Q: What does DFT-PBE give for strontium [Im-3m, cubic]?
A: The electronic density of states near the Fermi level (within about 0.2 eV) is 1.301 states/eV per atom, the ⟨vF⟩ is 2.726 10⁵ m/s, the modulus of rigidity (Hill average) is 6.28 GPa, the aggregate Young's modulus Y (VRH) is 16.06 GPa, the single-crystal elastic constant C11 is 14.06 GPa and the single-crystal elastic constant C12 is 11.14 GPa.
In experiments on Sr (Fm-3m), the Young's modulus is 15.7 GPa. In experiments on Sr (α (A1), Fm-3m), the shear modulus is 6.03 GPa (298 K).

Q: What does PBE0@PBE give for HfSnO4 [Cmmm] (-1% uniaxial strain along [010])?
A: The theoretical direct band gap is 4.946 eV.

Q: What does PBE+D3(BJ) give for NaH4N3C3O4 [P-1, triclinic] (+2% uniaxial strain along [001])?
A: The average volume per atom is 10 Å³/atom.
When unstrained NaH4N3C3O4 (P-1) is measured, the volume is 9.97 Å³/atom (296 K, diffraction).

Q: What does DFT-PBE give for Ga16FeOs6Zr6 [Fm-3m, cubic]?
A: The average volume per atom is 17 Å³/atom.

Task: estimate the DFT-PBEsol result for Lu2RhCoC2 [Pmmm] (-0.75% biaxial strain in the (100) plane).
Answer: average volume per atom 14 Å³/atom

Task: estimate the PET-OMat-S (machine-learned potential) result for NiPdPt2Ge4 [Pm, monoclinic].
Answer: lowest optical phonon frequency at Γ (imaginary shown as negative) 67.28 cm^-1

Q: What does DFT-r2SCAN give for V3Ti4N7 [C2/m, monoclinic] (+2% uniaxial strain along [100])?
A: The average volume per atom is 9 Å³/atom.

Task: estimate the DFT-PBE result for TaLaSr2O6 [P4/mmm, tetragonal].
Answer: volumetric mass density 5.961 g/cm³, average nearest-neighbour interatomic distance 2.264 Å, unit cell dimension a 4.347 Å, unit-cell edge length c 8.714 Å and average of the 6 shortest interatomic distances from the La site 2.263 Å

Task: estimate the DFT-PBEsol result for cubic silicon nitride.
Answer: average volume per atom 8 Å³/atom
As measured, Si3N4 (P63/m) has a volume of 10.39 Å³/atom (200 K, diffraction).

Q: What does DFT-r2SCAN give for Zr2ScKO6 [Amm2, orthorhombic]?
A: The heat of formation is -3.3 eV/atom.

Task: estimate the DFT-PBEsol result for Si4GeSn3 [P2].
Answer: distance from silicon to the closest atom in its first coordination shell 2.409 Å and longest Si–X distance (X = first-shell neighbor) 2.592 Å

Task: estimate the PET-OMat-S (machine-learned potential) result for Al4NiCoRu2 [R-3m, rhombohedral].
Answer: heat of formation -0.7 eV/atom

Q: What does HSE06@PBE give for Al7YN8 [Cmmm, orthorhombic]?
A: The theoretical direct band gap is 4.562 eV.

Task: estimate the DFT-r2SCAN result for Zr3HfO8 [C222, orthorhombic] (remark: without LO-TO splitting).
Answer: highest phonon wavenumber at q = 0 (without LO–TO splitting) 796 cm^-1

Task: estimate the RPBE result for AlInMgO4 [R3m, rhombohedral] (at 4.5 GPa).
Answer: electron effective mass 0.33 m₀

Task: estimate the DFT-PBE result for ZnNaP [P4/nmm, tetragonal] (+1.5% uniaxial strain along [001]).
Answer: average volume per atom 19 Å³/atom

Q: What does DFT-PBE give for TiSi [Cmmm] (+1% uniaxial strain along [001])?
A: The electronic density of states near the Fermi level (within about 0.2 eV) is 0.587 states/eV per atom, the E_strained − E_unstrained is 0.729 meV per atom and the applied uniaxial stress (σ > 0 for tension) is 1.443 GPa.

Q: What does MACE-MPA-0 (machine-learned potential) give for anhydrite (calcium sulfate)?
A: The heat of formation is -2.4 eV/atom.
In the lab, it shows a formation enthalpy of -1434.1 kJ/mol, or -2.4772 eV/atom (orthorhombic, 298 K).

Task: estimate the DFT-r2SCAN result for Mg4CBr4 [I4/mmm, tetragonal] (at 1.5 GPa).
Answer: electron effective mass 0.18 m₀

Task: estimate the rev-vdW-DF2 result for ScGe2SbTe5 [P3m1, trigonal] (+0.8% uniaxial strain along [1-100]).
Answer: unit cell dimension a 4.238 Å, unit-cell edge length c 17.02 Å, volumetric mass density 5.989 g/cm³, average nearest-neighbour interatomic distance 2.930 Å, distance from antimony to the closest atom in its first coordination shell 2.972 Å and longest Sb–X distance (X = first-shell neighbor) 3.265 Å

Q: What does DFT-HSE06 give for manganese diselenide [Pa-3, cubic] (spins ferromagnetic)?
A: The theoretical band gap Eg is 0.0 eV.

Q: What does DFT-PBEsol give for Al2NP [P3m1, trigonal] (-1% biaxial strain in the (0001) plane)?
A: The average volume per atom is 15 Å³/atom.

Task: estimate the PBE+D3(BJ) result for PtSnHfSe6 [P3m1, trigonal] (+1% uniaxial strain along [1-100]).
Answer: average volume per atom 23 Å³/atom

Task: estimate the DFT-r2SCAN result for HfZrTi2O8 [Cmm2] (+0.5% uniaxial strain along [100]).
Answer: average volume per atom 12 Å³/atom